Simulation summary

With rSCAN, we obtain for AlKGeO<sub>4</sub> [P31c] a formation energy of -2.49 eV/atom. With SevenNet-l3i5 (machine-learned potential), we obtain for InHfMgC [P-6m2] a bulk modulus of 72 GPa. With PET-MAD-S 1.6 (machine-learned potential), we obtain for gamma-Ag<sub>3</sub>SI a volume of 24.0 Å³/atom. When it is measured, the volume is 23.06 Å³/atom (diffraction). Calculations on Sc2Mn2N3Cl3 [P-6m2] with r2SCAN meta-GGA (remark: doubtful: it includes the strain energy of another functional's geometry) yield a formation energy of -1.13 eV/atom. Calculations on a sheet of MoS<sub>2</sub> (uniaxial strain of +0.75% parallel to the shortest primitive vector) with HSE06 hybrid DFT yield a calculated smallest direct gap of 2.273 eV. Calculations on cubic TlCsCl<sub>3</sub> [Fm-3m] with DFT-LDA yield a hole mass (harmonic mean over directions) of 0.468 m_e. With DFT (PBEsol), we obtain for Li2TaO2 [C2/m] a density of 8.409 g/cm³, a mean distance to the nearest neighbour of 1.904 Å, a lattice constant a of 5.078 Å, a lattice constant b of 2.920 Å, a lattice constant c of 6.042 Å and a β of the conventional cell of 90.06 °. With PW91, we obtain for MnCdS<sub>2</sub> [R3m] (remark: not the ground state) a magnetic moment of 1.25 μB/atom. Calculations on Ru<sub>2</sub>LaKO<sub>6</sub> [Imm2] with MACE-MPA-0 (machine-learned potential) yield a lowest optical phonon at the zone centre (negative if imaginary) of -58.07 cm⁻¹. Calculations on NiPtCo<sub>2</sub>Si<sub>4</sub> [Pm] (+1% isotropic strain within the (010) plane) with DFT (PBEsol) yield a longest distance from Si to its first shell of neighbours of 2.693 Å and a strain normal to the (010) plane of -1.626 %. Calculations on CrMgPBr [Pmm2] ([010], [001] shear strain component = +4.5%) with DFT (PBEsol) yield a calculated band gap of 0.00 eV. With r2SCAN meta-GGA, we obtain for Co<sub>6</sub>MoTa [P-6m2] (-0.75% isotropic strain within the (0001) plane) a density of states within about 0.2 eV of the Fermi level of 0.890 states/eV per atom, an energy relative to the unstrained cell of 2.337 meV/atom and a mean in-plane stress, positive in tension of -4.500 GPa. Calculations on ReWSr<sub>2</sub>O<sub>6</sub> [Fm-3m] with MACE-MPA-0 (machine-learned potential) yield a longitudinal speed of sound in a polycrystal of 5.324 km/s, a transverse speed of sound in a polycrystal of 2.648 km/s and an elastic Debye temperature of 371.8 K. With HSE06@PBE, we obtain for BiNbLi<sub>2</sub>O<sub>6</sub> [R3] (-1.5% isotropic strain within the (0001) plane) a calculated smallest direct gap of 3.066 eV. Calculations on CoCu [P-6m2] (-1.6% biaxial strain in the (10-10) plane) with CHGNet 0.3.0 (machine-learned potential) yield a volume of 11.2 Å³/atom. With revPBE, we obtain for matlockite-type SrFCl [P4/nmm] (-2.4% biaxial strain in the (001) plane) an electron effective mass of 0.56 m_e. With revPBE, we obtain for wurtzite Si<sub>0.5</sub>Ge<sub>0.5</sub> [P6<sub>3</sub>mc] (+2.4% axial strain in the [11-20] direction) a volume of 22.8 Å³/atom. Calculations on BAl<sub>3</sub>As<sub>4</sub> [Amm2] with DFT-LDA (remark: doubtful: it includes the strain energy of another functional's geometry) yield a formation energy of -0.20 eV/atom. Calculations on Al<sub>6</sub>Co<sub>2</sub>RhRu<sub>3</sub> [Cmmm] with DFT-LDA yield a density of states within about 0.4 eV of the Fermi level of 0.628 states/eV per atom. With GLLB-SC, we obtain for SbAsTa<sub>2</sub>O<sub>8</sub> [P1] an electron effective mass of 1.77 m_e. With PET-MAD-S 1.6 (machine-learned potential), we obtain for zinc-blende GaN [F-43m] (+3% uniaxial strain along [111]) a volume of 11.6 Å³/atom. Experimentally, unstrained GaN (P63mc) has a volume of 11.52 Å³/atom (diffraction). Calculations on In<sub>2</sub>Zn<sub>3</sub>S<sub>6</sub> [P3m1] (+3.6% isotropic strain within the (0001) plane) with PBE+D3(BJ) yield a strain normal to the (0001) plane of -3.361 %. With MACE-MPA-0 (machine-learned potential), we obtain for ordered Ta<sub>0.2</sub>Nb<sub>0.8</sub>C [C2/m] (remark: without LO-TO splitting) a highest zone-center phonon of 649 cm-1. Calculations on Ta<sub>2</sub>HfMgO<sub>8</sub> [P2] with DFT-LDA (remark: doubtful) yield an electron effective mass of 1.30 m_e. Calculations on CoNiO4 [R-3m] (-4.5% uniaxial strain along [11-20]) with PBE+D3(BJ) yield a magnetic moment of 0.17 μB/atom. Calculations on a sheet of Bi<sub>3</sub>Tl<sub>2</sub>Pt<sub>4</sub>Br<sub>3</sub> (lattice parameters set to Pt<sub>4</sub>Tl<sub>2</sub>Bi<sub>3</sub>I<sub>3</sub> values) with r2SCAN meta-GGA (remark: doubtful) yield an ionization potential of 5.16 eV. With PBE+D3(BJ), we obtain for W<sub>2</sub>Nb<sub>2</sub>SSe<sub>7</sub> [Pm] a formation energy of -0.74 eV/atom. Calculations on AlMoNbTi [F-43m] with revTPSS yield a volume of 16.1 Å³/atom. With rev-vdW-DF2, we obtain for SnGeSSe [Pmc2<sub>1</sub>] (-1% isotropic strain within the (001) plane) a volume of 23.8 Å³/atom. Calculations on FeBa<sub>3</sub>N<sub>3</sub> [P6<sub>3</sub>/m] (-3% isotropic strain within the (0001) plane) with DFT (PBEsol) yield a magnetic moment of 0.00 μB/atom. Calculations on Ga<sub>3</sub>NP<sub>2</sub> [P3m1] with DFT (PBE) (remark: without LO-TO splitting) yield a highest zone-center phonon of 550 cm-1. With RPBE, we obtain for hexagonal La2O2S [P-3m1] (+1.5% biaxial strain in the (0001) plane) a calculated band gap of 3.17 eV.